Simulation summary

MACE-MPA-0 (machine-learned potential) run on CaLaFe2O6 in Fm-3m finished: mean atomic volume = 11.9 Å³ per atom [measured: CaLaFe2O6 (P-1): volume 12.11 Å³/atom (diffraction)]
SevenNet-l3i5+D3(BJ) (machine-learned potential) run on GaNO4 in I-4 (remark: without LO-TO splitting) finished: ω_max(Γ) = 875 cm^-1
revPBE run on Ca2BiTaO6 in Pmm2 (remark: doubtful) finished: harmonic average of the effective mass of holes over crystal directions = 1.212 m₀
r²SCAN run on tetragonal MgSn₃O₄ in P4mm finished: harmonic average of the effective mass of holes over crystal directions = 0.936 m₀
GGA-PBEsol run on hcp Ta in P63/mmc finished: mean atomic volume = 18.1 Å³ per atom [measured: Ta (P-421m): volume 18.41 Å³/atom (diffraction)]
r²SCAN run on orthorhombic CoNiGeSi in Pmm2, -2% biaxial strain parallel to (100) finished: mean atomic volume = 11.8 Å³ per atom
GGA-PBE run on NbWV2O8 in P2/m, +1.5% uniaxial strain along [100] finished: electronic DOS in a window of about ±0.4 eV centered on the Fermi energy = 0.491 states/eV per atom, spin polarization around the Fermi energy = 68.44 %, highest spin moment of any atom = 1.629 μB, energy relative to the unstrained structure = 1.128 meV atom⁻¹, axial stress under uniaxial loading (tensile positive) = 2.362 GPa
r²SCAN run on rhombohedral ordered In₀.₅Al₀.₅N in R3m finished: harmonic average of the effective mass of holes over crystal directions = 0.421 m₀
r²SCAN run on monoclinic ordered In₀.₇₅Al₀.₂₅N in Pm, +1.5% biaxial strain parallel to (001) finished: theoretical band gap = 0.70 eV
PET-OMAD-S (machine-learned potential) run on cubic Au₃Mg in Pm3̄m finished: E_f = -0.40 eV/atom
MACE-MPA-0 (machine-learned potential) run on trigonal HfNbN₂ in P3m1 (remark: doubtful: it relaxed to a cell whose proportions differ from the given one's by over 8%) finished: elastic stiffness coefficient c44 = 42.85 GPa, ν_VRH = 0.411, aggregate compressional wave velocity V_P = 5.301 km s⁻¹, transverse sound velocity v_t of the polycrystalline aggregate = 2.065 km s⁻¹, Debye temperature from elastic wave velocities = 291.1 K
GGA-PBE run on cubic Pb₄C₃Ge in P4̄3m, -1.5% [110] uniaxial strain finished: mean atomic volume = 22.1 Å³ per atom
r²SCAN run on tetragonal Sr₂HfNbO₆ in P4/mmm finished: E_f = -3.33 eV/atom
vdW-DF2 run on Sr2TiPbO6 in I4/m finished: CBM effective mass = 0.38 m₀
GGA-PBEsol run on tetragonal Fe₂CoNi in P4mm finished: net magnetization = 1.92 μ_B/atom
LDA run on orthorhombic cesium tetrahydroaluminate (remark: doubtful: it includes the strain energy of another functional's geometry) finished: total-energy difference E − E_I4̄m2 = -39.52 meV atom⁻¹
GGA-PBEsol run on rhombohedral CaCo₂ZrO₆ in R32, at 3 GPa finished: theoretical band gap = 0.27 eV
HSE06@PBE run on trigonal ordered AlTe₀.₂₅Se₀.₂₅S₀.₅ in P3m1, at 1.5 GPa finished: theoretical min. direct gap = 1.985 eV
LDA run on hexagonal Na₆GeSe in P6̄m2 finished: mean atomic volume = 25.3 Å³ per atom
rev-vdW-DF2 run on rhombohedral SnCd₄S₄Se in R3m (remark: doubtful: the result may have an error that comes from the set-up or the analysis) finished: average first-shell bond length around the Cd site = 2.744 Å
PET-OMAD-S (machine-learned potential) run on orthorhombic ordered Hf₀.₄Ti₀.₆N in Immm, +1.5% biaxial strain parallel to (010) finished: energy relative to the unstrained structure = 8.432 meV atom⁻¹, average in-plane stress (σ_xx + σ_yy)/2 (tensile > 0) = 8.427 GPa
HSE run on cubic ordered Ba₀.₅Sr₀.₅Hf₀.₅Ti₀.₅O₃ in F4̄3m finished: theoretical band gap = 4.00 eV
GW (G₀W₀@PBE) run on trigonal GaAl₂PAs₂ in P3m1, (0001) plane strained biaxially by +2.25%, remaining dimensions unchanged finished: theoretical min. direct gap = 1.374 eV
PET-MAD-S 1.6 (machine-learned potential) run on tetragonal HfNbC₂ in P4/mmm, +0.8% biaxial strain parallel to (100) finished: lowest q = 0 optical phonon frequency ν_opt (minus sign if imaginary) = 156.1 cm^-1
TPSS run on HfWO5 in Pmn21, at 16 GPa finished: theoretical band gap = 0.72 eV
HSE03 run on tetragonal CaPbTi₂O₆ in P4/mmm finished: theoretical band gap = 2.46 eV
r²SCAN run on monoclinic W₂VSi₃ in Cm finished: density = 9.940 g/cm^3, average nearest-neighbor distance ⟨d_NN⟩ = 2.480 Å, lattice parameter along the a axis = 8.825 Å, b-axis length = 3.260 Å, c = 6.026 Å, β angle of the conventional unit cell = 104.3 degrees
GGA-PBEsol run on SrAlSn in P-6m2 finished: bulk modulus B = 43 GPa
GFN1-xTB (tight binding) run on tetragonal Ge₂Si in I4/mmm (remark: doubtful: it relaxed to a cell whose proportions differ from the given one's by over 8%) finished: bulk modulus B = 43 GPa
CHGNet 0.3.0 (machine-learned potential) run on orthorhombic potassium triselenide in Cmc2₁ (remark: doubtful: it relaxed to a cell whose proportions differ from the given one's by over 8%; without LO-TO splitting) finished: ω_max(Γ) = 180 cm^-1
GGA-PBE run on rhombohedral ordered Cd₀.₅Zn₀.₅S in R3m finished: bulk modulus B = 59 GPa
rev-vdW-DF2 run on trigonal ordered WS₀.₅Se₁.₅ in P3m1, -2.4% biaxial strain parallel to (0001) finished: (0001) out-of-plane strain = 1.097 %